First-principles data

[r2SCAN+rVV10] YBiTe3 (R3m): average volume per atom = 34.6 Å^3/atom
[HSE06] dolomite-type BaTi(BO3)2 (R-3): average volume per atom = 12.1 Å^3/atom; vs experiment: volume 11.92 Å³/atom (diffraction)
[r2SCAN+rVV10] La5Sb4I (Immm): average volume per atom = 34.6 Å^3/atom
[r2SCAN+rVV10] Ga(NO2)(NO3)4 (C2): average volume per atom = 12.2 Å^3/atom; vs experiment: volume 12.78 Å³/atom (173 K, diffraction)
[r2SCAN] Cs2Bi4Se7 (P21/m): average volume per atom = 34.0 Å^3/atom
[r2SCAN] fluorite-type AuGa2: average volume per atom = 18.9 Å^3/atom; vs experiment: volume 18.57 Å³/atom (diffraction)
[r2SCAN] Li5Ag4 (I4/mmm): average volume per atom = 16.4 Å^3/atom
[r2SCAN+rVV10] FeCH3PO3·H2O (P21): average volume per atom = 9.6 Å^3/atom